Computed values

DFT-PBEsol gives a thin (100)-oriented layer of InGaAlAs3 (film thickness ca. 8 Å, Miller indices {100} in the underlying tetragonal lattice, P substitution at the outermost As positions) an ionization energy of 5.22 eV. PBEsol+D3(BJ) predicts that a (110) slab of tetragonal InGaSe2 in #123 (8.5-Å-thick slab) has an electronic density of states near the Fermi level (within about 0.2 eV) of 0.422 states/eV per atom. DFT (LDA) gives Al substituting for Sn in TiSn2S6 in C2/m (1 in 6) a substitution energy E_sub of -1.41 eV. DFT-r2SCAN gives a (001) slab of ullmannite-type PdSbS (9.4-Å-thick slab) a work function φ of 4.91 eV. DFT-PBEsol predicts that a (11-20) slab of hexagonal TiSiC2 in #186 (8.1-Å-thick slab) has an ionization energy of 4.33 eV. SevenNet-l3i5 (machine-learned potential) gives tetragonal BaMnGe in #129 (remark: doubtful: it relaxed to a cell whose proportions differ from the given one's by over 8%) a formation energy from the elements of -0.36 eV atom⁻¹. DFT-r2SCAN predicts that hexagonal YCo5 in #191 has a net magnetization of 1.29 μB/atom. Measurements on it find a saturation moment per atom of 1.39 μB (CaCu5 type, 4.2 K). SevenNet-0 (machine-learned potential) predicts that a neutral oxygen-site vacancy (site 2 of 2) in tetragonal HfZrSi2O8 in #119 (supercell size: 36 atoms, reference: pure elements) has a defect formation enthalpy ΔHf of 6.07 eV. DFT-PBEsol predicts that Ni2In3 in P-3m1 has a length of lattice vector a of 4.353 Å and a c lattice constant of 5.282 Å. In experiments on it, a = 4.39, c = 5.3 Å (δ', D5_13). DFT-PBEsol gives orthorhombic HfZrTi3N5 in #44 a formation energy from the elements of -1.92 eV atom⁻¹. DFT-PBE predicts that a (010) slab of monoclinic In2GaAlAs4 in #8 (8.3-Å-thick slab) (remark: doubtful: it includes the strain energy of another functional's geometry) has a surface formation energy of 0.53 J/m^2. DFT-PBE gives a (11-20) slab of hexagonal CoCu in #187 (6.2-Å-thick slab) a surface formation energy of 1.92 J/m^2. MACE-MPA-0 (machine-learned potential) predicts that monoclinic Pd2Pt2Si3Ge in #6 has a bulk modulus B0 of 156 GPa. DFT-PBEsol gives tetragonal La2BiGaBr3 in #123 (remark: doubtful: the cell and its end members may not have kept one structure) a ΔH_mix relative to La3GaBr3 (Pm-3m) and Bi3GaBr3 (Pm-3m) of 34.03 meV per atom. rev-vdW-DF2 predicts that a 2D sheet of orthorhombic Ge2SSe in #26 (layer number N = 1) has an ionization energy of 4.79 eV. Measurements on Ge2SSe (alloy, Pnma) find an ionisation energy of 5.6 eV (XPS). PET-OMat-S+D3(BJ) (machine-learned potential) predicts that monoclinic BiSb3S3Te3 in #8 has a bulk modulus B0 of 34 GPa.